First-principles data

formula; symmetry; case; lab value; functional; remark; result
GeNa4O6Si; Cm, no. 8; -; -; PBEsol; -; mean electron mass 0.45 electron masses
K4AgAuSb2; C2/m; -; -; SCAN; -; hole mass (harmonic mean over directions) 1.276 m_e
δ′-NTi2; I41/amd, no. 141; -; NTi2 (P42/mnm): formation enthalpy = -397.4 kJ/mol (handbook value quoted as experimental); PBE; doubtful: it includes the strain energy of another functional's geometry; energy of formation -1.3 eV per atom
NZr (10-10); P63/mmc, no. 194; 5.5 Å film; NZr (Fm-3m): work function = 3.9 eV; LDA; -; work function 3.7 eV
4H-SiC; P63mc; (10-10) surface, 8.1 Å film, hydrogen-capped; -; HSE06@PBE; -; ionization potential 5.6 eV
GaN10Sc6Y3; Amm2, no. 38; -; -; PET-MAD-S 1.6 (machine-learned potential); -; highest zone-centre vibration of the computed cell 629.1 cm⁻¹
KAlMo2O8; P-3m1; (10-10) surface, 9.7 Å film; -; PBE; doubtful: the cell isn't fully relaxed; surface energy 1.9 J/m²
B3P2Sb; P3m1; -; -; HSE06@PBE; -; calculated band gap 0.9 eV
Hf2N6NbTa3; P-6m2, no. 187; tungsten at the niobium position, 1 in 4; -; r2SCAN; doubtful: it includes the strain energy of another functional's geometry; substitution energy 2.3 eV
Si8Ta3Ti; C222, no. 21; arsenic at the silicon position (next to 5 Si, 3 Ta and 2 Ti), 12.5% As; -; r2SCAN; -; density of states within about 0.4 eV of the Fermi level 0.268 states/eV per atom
CdS; P63mc, no. 186; chlorine at the sulfur position (site 2 of 4), 1 in 24; -; r2SCAN; -; calculated gap between filled and empty levels 0.000 eV
AgAl3 (111); Pm-3m, no. 221; 14.1 Å film; -; RPBE; -; work function 3.8 eV
K2NaNb3O9; P3m1, no. 156; neutral oxygen vacancy (site 3 of 3), 30-atom cell; -; PBE; -; largest shift of a host atom 0.352 Å
SnGeSiN4; Pm; neutral Sn vacancy (site 1 of 2), 28-atom cell; -; PBE; -; "mean outward shift of the defect site's first shell of neighbours 0.076 Å; largest shift of a host atom 0.299 Å"
BiSbSe3 (100); Pnma, no. 62; 11.6 Å film; -; PBE; -; "mean distance to the nearest neighbour 2.718 Å; distance between the film's outermost nuclei 11.76 Å; shortest distance between two atoms 2.589 Å"
LiMn2NaS4; Pmm2, no. 25; arsenic at the sulfur position (site 1 of 4), 25% As; -; PBE; not the ground state; "density of states within about 0.4 eV of the Fermi level 0.286 states/eV per atom; spin polarisation near the Fermi level 32.81 %; net spin moment of the cell 7.016 μB; largest spin moment on one atom 3.499 μB"